{"formula": "PdTe₂", "sg": "P3̄m1, No. 164", "case": "at p = 1 GPa", "xc": "DFT (PBEsol)", "bulk modulus B [GPa]": 76, "experimental value": "PdTe2 (trigonal layered CdI2-type, P-3m1): bulk modulus 62.9 GPa (powder, 300 K, high-pressure XRD)"}
{"formula": "rock-salt LiCl", "xc": "PET-OMAD-S (machine-learned potential)", "bulk modulus B [GPa]": 34, "experimental value": "bulk modulus 29.68 GPa (NaCl structure, ultrasonic)"}
{"formula": "MgCdTe₂", "sg": "P4̄m2, No. 115", "xc": "PET-OMAD-S (machine-learned potential)", "bulk modulus B [GPa]": 38}
{"formula": "AgPt", "sg": "P4/mmm, No. 123", "xc": "DFT (PBEsol)", "bulk modulus B [GPa]": 191}
{"formula": "rock-salt NaBr", "sg": "Fm3̄m, No. 225", "xc": "DFT (PBEsol)", "bulk modulus B [GPa]": 22, "experimental value": "bulk modulus 20.31 GPa (NaCl structure, Murnaghan fit to 45 kbar, piston displacement compression)"}
{"formula": "TiMoN", "sg": "R3m, No. 160", "xc": "DFT (r2SCAN)", "bulk modulus B [GPa]": 246}
{"formula": "hexagonal LaCl₃", "sg": "P6₃/m, No. 176", "xc": "DFT (PBEsol)", "bulk modulus B [GPa]": 36, "experimental value": "bulk modulus 30.1 GPa"}
{"formula": "MoZrTiN₃", "sg": "I4mm, No. 107", "xc": "SevenNet-0 (machine-learned potential)", "bulk modulus B [GPa]": 238}